{"formula": "thorium nickel silicide ThNiSi3", "sg": "I4mm", "xc": "r²SCAN", "formation energy [eV/atom]": -0.61}
{"formula": "actinium bismuth iodide Ac2BiI2", "sg": "P-3m1", "xc": "rev-vdW-DF2", "formation energy [eV/atom]": -1.28}
{"formula": "MgMnSi", "sg": "P4/nmm", "xc": "r²SCAN", "formation energy [eV/atom]": -0.25}
{"formula": "CuY2O2I3", "sg": "P4/nmm", "xc": "r2SCAN+rVV10", "formation energy [eV/atom]": -2.32}
{"formula": "thorium ruthenium silicide ThRuSi3", "sg": "I4mm", "xc": "r2SCAN+rVV10", "formation energy [eV/atom]": -0.76}
{"formula": "Cs3Bi2Br9", "sg": "P-3m1", "xc": "r2SCAN+rVV10", "formation energy [eV/atom]": -1.42}
{"formula": "GaAl", "sg": "P3m1", "xc": "r²SCAN", "formation energy [eV/atom]": 0.10}
{"formula": "actinium tantalum oxide AcTaO4", "sg": "Cmc21", "xc": "r2SCAN+rVV10", "formation energy [eV/atom]": -3.58}
{"formula": "BeCs2GeO4", "sg": "F-43m", "xc": "r²SCAN", "formation energy [eV/atom]": -2.09}
{"formula": "InZnIO6", "sg": "P321", "xc": "HSE06+D3", "formation energy [eV/atom]": -1.00}
{"formula": "K4Ru4Zn2As5", "sg": "I4/mmm", "xc": "r2SCAN+rVV10", "formation energy [eV/atom]": -0.34}
{"formula": "neodymium beryllium silicide NdBeSi", "sg": "P63/mmc", "xc": "r²SCAN", "formation energy [eV/atom]": -0.65}
{"formula": "actinium aluminum silicide AcAlSi", "sg": "Imma", "xc": "r²SCAN", "formation energy [eV/atom]": -0.59}
{"formula": "Ba3Cu2Au2", "sg": "Imm2", "xc": "PBE", "formation energy [eV/atom]": -0.41}
{"formula": "lithium titanium sulfide Li4TiS4", "sg": "I222", "xc": "r2SCAN+rVV10", "formation energy [eV/atom]": -1.45}
{"formula": "sodium lutetium carbide NaLu3C", "sg": "P-3m1", "xc": "r2SCAN+rVV10", "formation energy [eV/atom]": -0.24}
{"formula": "SrTaSbO6", "sg": "P312", "xc": "PBE", "formation energy [eV/atom]": -2.40}
{"formula": "magnesium gallium selenide MgGa2Se4", "sg": "I-4", "xc": "r2SCAN+rVV10", "formation energy [eV/atom]": -0.93}
{"formula": "LaGeSi", "sg": "I41md", "xc": "PBEsol", "formation energy [eV/atom]": -0.71}
{"formula": "intermetallic Nb3Re", "sg": "Fm-3m", "xc": "r²SCAN", "formation energy [eV/atom]": -0.23}
{"formula": "B2 ZnSc", "xc": "PBE", "formation energy [eV/atom]": -0.38, "expt.": "formation enthalpy = -83 kJ/mol (298 K, high-temperature direct synthesis calorimetry)"}
{"formula": "Ba2Sc2Cu13", "sg": "P3m1", "xc": "r²SCAN", "formation energy [eV/atom]": -0.08}
{"formula": "titanium niobium boride TiNbB4", "sg": "P6/mmm", "xc": "r²SCAN", "formation energy [eV/atom]": -0.95}
{"formula": "intermetallic ReRh2Pt", "sg": "Pmma", "xc": "r²SCAN", "formation energy [eV/atom]": -0.13}